Within GGA-PBEsol, ZnN6 [C2] (-2.4% biaxial strain in the (001) plane) (remark: without LO-TO splitting) is found to have an ω_max(Γ) of 2231 cm⁻¹. PSF3 [Pmn21] was studied in r²SCAN+D3(BJ), where its formation enthalpy equals -2.14 eV per atom. Within GGA-PBEsol, Cs₂AgSbCl₆ double perovskite [Fm-3m, No. 225] is found to have a calculated lowest direct bandgap of 2.261 eV. ordered NiAl₁.₅In₀.₅ [Pn-3m, No. 224] was studied in r²SCAN, where its maximum phonon frequency at Γ (simulation cell) equals 296.6 cm⁻¹ and its energy relative to the composition-weighted average of NiIn₂ and NiAl₂ in their Fm-3m forms equals 63.23 meV per atom. Within optB88-vdW, ordered In₀.₂₅Al₀.₇₅P₀.₅Sb₀.₅ [R3m, No. 160] is found to have a S-wave velocity of the polycrystalline material of 2.880 km/s and a Debye temperature ΘD from the average sound velocity of 317.6 K. Within MACE-MPA-0+D3(BJ) (machine-learned potential), In₂S₂Se [Imm2, No. 44] is found to have a cell volume per atom of 27.1 Å³ per atom. zircon-type LuPO₄ was studied in r²SCAN, where its c44 equals 87.73 GPa, its polycrystalline Poisson's ratio ν (Hill average) equals 0.293, its longitudinal sound speed in the polycrystalline material equals 6.440 km/s, its S-wave velocity of the polycrystalline material equals 3.482 km/s and its Debye temperature ΘD from the average sound velocity equals 512.8 K. In experiments on it, the C44 is 84.6 GPa (Brillouin scattering), the Poisson's ratio is 0.31 (Hill average of elastic constants measured by Brillouin scattering), the longitudinal speed of sound is 6.4 km/s (as a Hill average, from the elastic constants), the transverse speed of sound is 3.35 km/s (as a Hill average, from the elastic constants) and the Debye temperature is 495.1 K (single crystal, from elastic constants). Within r²SCAN, TaNbPt3 [Cmcm] is found to have a minimum optical phonon frequency ω_min at the Γ point (imaginary modes negative) of 65.70 cm⁻¹. Cu₃In₃SiSe₈ [P-4, No. 81] (on the lattice of Cu3Ga3SiSe8) was studied in HSE06, where its minimum optical phonon frequency ω_min at the Γ point (imaginary modes negative) equals 46.17 cm⁻¹. Within r²SCAN, ordered Ba₁.₅Ca₀.₅SnBi [Fmmm, No. 69] (remark: doubtful: the cell and its end members may not have kept one structure) is found to have an energy relative to the composition-weighted average of Ca₂SnBi and Ba₂SnBi in their P4/mmm forms of 42.60 meV per atom. Within HSE06, TaCu [Cmcm, No. 63] is found to have a calculated VBM–CBM gap of 0.00 eV. HgCu [P-6m2, No. 187] was studied in GGA-PBEsol (remark: without LO-TO splitting), where its ω_max(Γ) equals 198 cm⁻¹.